Calculated properties

Within r2SCAN meta-GGA, Tl2SnCl6 [Fm-3m] is found to have a ρ of 4.89 g/cm³, an E_hull (compound itself excluded from the hull) of -62 meV atom⁻¹ and an atomisation energy per atom of 2.92 eV per atom.

orthorhombic Gd5Y3O12 [I2_12_12_1, no. 24] was studied in r2SCAN meta-GGA, where its compression modulus equals 144 GPa.

triclinic CsBr2Cl5 [P-1, no. 2] was studied in r2SCAN+rVV10, where its compression modulus equals 12 GPa.

monoclinic Nd2MgSnO6 [P2_1/c, no. 14] was studied in a fit to the RPA's screening (on r2SCAN's bands), where its range-separation parameter equals 1.41 Å⁻¹.

orthorhombic Bi2Ti2O7 (bismuth pyrotitanate) [P2_12_12_1, no. 19] was studied in r2SCAN+rVV10, where its compression modulus equals 130 GPa.

Within Boltzmann equation in the hybrid HSE06, WMoGe2As2 [Cm] (temperature: 300) is found to have an avg. phonon linewidth/frequency (300 K, BTE, HSE06) of 0.26 % and a wave-like tunneling fraction of κL at room temperature from the Boltzmann transport equation with HSE06 of 0.21 %.

Ag2ZnI4 [I-4] was studied in r2SCAN+rVV10, where its heat of formation equals -0.4 eV per atom.

Measurements on CrO2 (P42/mnm) find a bulk modulus of 235 GPa (powder, high-pressure X-ray diffraction). orthorhombic CrO2 (chromium dioxide) [Pnma, no. 62] was studied in r2SCAN meta-GGA, where its compression modulus equals 135 GPa.

Within linear response in r2SCAN, tetragonal SrNi2P2 [I4/mmm, no. 139] is found to have an electron-phonon coupling constant λ (r2SCAN) of 0.60.

Within r2SCAN meta-GGA, a (100)-oriented surface of tetragonal Ca4Y2Pb2CO [P4/mmm, no. 123] is found to have a γ_surf of 1.1 J m⁻².

Experimentally, RbReO4 (H0_4, I41/a) has a density of 4.99 g/cm³. RbReO4 [F-43m] was studied in PBE0, where its theoretical Eg (direct) equals 6.86 eV and its ρ equals 3.77 g/cm³.

MgCdSn2P4 [I-4] (temperature: 300) was studied in Boltzmann equation in the hybrid HSE06, where its direction-averaged lattice thermal conductivity κ_lat at room temperature from the HSE06 phonon BTE equals 16.56 W/m·K, its HSE06 Boltzmann-transport lattice thermal conductivity κl along the poorest-conducting direction at room temperature equals 16.29 W/m·K, its ratio of maximum to minimum directional lattice thermal conductivity at room temperature from the Boltzmann transport equation with HSE06 equals 1.05 and its avg. phonon linewidth/frequency (300 K, BTE, HSE06) equals 0.57 %.

tetragonal Tl2HgS4 [I-42d, no. 122] was studied in HSE06 hybrid DFT, where its theoretical Eg (direct) equals 1.05 eV.

Within r2SCAN meta-GGA, the (100) surface of CrB4 [Immm] (no spin) is found to have a γ_surf of 3.2 J m⁻².

Within the Bethe-Salpeter equation (on r2SCAN's bands), rhombohedral (NH4)6Zn6RhF21 [R-3, no. 148] is found to have a BSE-calculated electron–hole binding energy of the lowest-lying spin-singlet exciton of 4.040 eV, an energy difference ΔE between the first non-dark singlet state and the lowest singlet state of 3451 meV and an energy of the lowest singlet exciton relative to the lowest triplet of 589.2 meV.

rhombohedral Na3Ti4O8 [R-3m, no. 166] (double counting: following, bands: r2scan, kelvin: 600, wavelength: 633) was studied in r2SCAN+DMFT at 600 K with no U on the anions, paramagnetic, from the conductivity under 0.5 eV, where its plasma energy ħω_p from σ1(ω) below 0.5 eV in dynamical mean-field theory equals 2.38 eV.

Within r2SCAN+rVV10, cubic Na3SbSe3 [P2_13, no. 198] is found to have a volume of 25 Å³ per atom.

Within r2SCAN+rVV10, the (010) surface of Al6Sb4Te3 [Cc] is found to have a γ_surf of 0.4 J m⁻².

When NaNbO3 (Pbcm) is measured, the smallest direct gap is 4.45 eV (295 K, spectroscopic ellipsometry). When NaNbO3 (natroniobite) is measured, the density is 4.4 g/cm³ (natural mineral). Within r2SCANh, rhombohedral sodium niobate [R3c, no. 161] is found to have a theoretical Eg (direct) of 4.19 eV, a ρ of 4.58 g/cm³ and an E_hull (compound itself excluded from the hull) of -51 meV atom⁻¹.

tetragonal Zn4SbAsI2 [I-42m, no. 121] was studied in a learned potential, on a structure that the potential relaxed and DFT didn't, where its volume of the MLFF-optimized structure without DFT optimization equals 28.53 Å³ per atom, its MLIP formation energy (MLIP-relaxed structure, no DFT relaxation) equals -0.346 eV per atom and its ΔE_MLIP vs. competing phases (MLIP-relaxed, not DFT-relaxed) equals 33 meV atom⁻¹.

rhombohedral Ge2SbTe2 [R3m, no. 160] was studied in r2SCAN+rVV10, where its net magnetic moment μ equals 0.0 μ_B/atom.

Within r2SCAN, quasi-harmonic to first order, ZrSn3O8 [Pmn21] is found to have an average linear CTE at room temperature (r2SCAN) of 3.4 ppm/°C, an average linear thermal expansion coefficient from 300 to 1000 K calculated with r2SCAN of 4.6 ppm/°C, an average Grüneisen parameter at room temperature (r2SCAN) of 0.80 and a (∂P/∂T)_V at room temperature (r2SCAN) of 2.01 MPa/K.

Within SCAN, pyrochlore bismuth ruthenate is found to have a largest site-resolved magnetic moment of 0.96 μ_B, a Js of 0.00 T, a modulus of the electron spin polarization P(EF) of 0.00 % and an energy advantage of parallel spin alignment over the best alternative arrangement of -121 meV per magnetic atom.

Within r2SCAN+rVV10, a (110)-oriented surface of cubic TaRhGe [F-43m, no. 216] is found to have a γ_surf of 2.8 J m⁻².